| compound | symmetry | case | method | calculated band gap [eV] | experiment |
|---|---|---|---|---|---|
| IrCo2Al6 | P4/mmm, #123 | at 4 GPa | PW91 | 0.00 | - |
| tetragonal BaTiO3 | P4mm | - | GGA-PBEsol | 1.82 | band gap 3.1 eV (undoped, approximate) |
| Mo2Pd2NiSi4 | P3m1, #156 | - | GGA-PBE | 0.00 | - |
| Sn2Pt2S7Se | Cm, #8 | - | GGA-PBE | 0.74 | - |
| Zn5S4Se | R3m, #160 | -1% uniaxial strain along [0001] | GGA-PBEsol | 1.62 | - |
| SbVS4 | P-6m2, #187 | on the lattice of SbNbS4 | rVV10 | 0.00 | - |
| zinc-blende GaSb | F-43m | - | MS2 | 0.43 | band gap 0.73 eV (zincblende, 300 K) |
| Sc3GaN4 | P4/mmm | on the lattice of Sc3InN4 | GGA-PBEsol | 0.27 | - |
| VTiSi2 | Cmmm | on the lattice of HfTiSi2 | WC | 0.00 | - |
| MnTe | P6_3/mmc, #194 | +1% biaxial strain in the (11-20) plane | LDA | 0.00 | MnTe (P63/mmc): band gap 1.3 eV (roughly, an indirect gap, at liquid-helium temperature, on a bulk sample) |
| SnZn3O4 | P3m1, #156 | - | LDA | 0.24 | - |
| InPbTe | R-3m, #166 | at 1.5 GPa | LDA | 0.00 | - |